Formula & Space group & Functional & Cell volume per atom [Å³ per atom] & expt. \\
\hline
W8Ge & R-3 & DFT-r2SCAN & 15.7 & - \\
ScTc2SiC & Cmcm & DFT-r2SCAN & 14.0 & - \\
YCu4Ga & Cmmm & DFT-r2SCAN & 15.0 & - \\
TeO3 & P42/mnm & r²SCAN+rVV10 & 11.7 & TeO3 (R-3c): volume = 11.27 Å³/atom (diffraction) \\
AlNa2Si3ON5 & P3_1 & DFT-r2SCAN & 10.7 & - \\
HfPbO4 & P2_12_12 & DFT-r2SCAN & 12.9 & - \\
Ta2BiY3O12 & P2/c & DFT-PBEsol & 12.4 & - \\
Hf5NiSb3 & P63/mcm & r²SCAN+rVV10 & 19.7 & - \\
CoRe2Ta3Si2B & P-62m & DFT-r2SCAN & 13.6 & - \\
WC-type tungsten mononitride & - & DFT-r2SCAN & 10.2 & volume = 10.23 Å³/atom (diffraction) \\
Sc5Si3C & P6_3/mcm & r²SCAN+rVV10 & 17.6 & - \\
Al2Si3C4O & P2_1 & r²SCAN+rVV10 & 10.7 & - \\
BeTi2 & I4/mcm & DFT-r2SCAN & 14.0 & - \\
Ca2Pb2ZrTi3O12 & P4 & DFT-r2SCAN & 12.3 & - \\
Zr2Hf2MgCa3O12 & P4_2/n & DFT-r2SCAN & 12.6 & - \\
ordered Cd1.5Zn6.5OS7 & P-4m2 & DFT-r2SCAN & 19.4 & - \\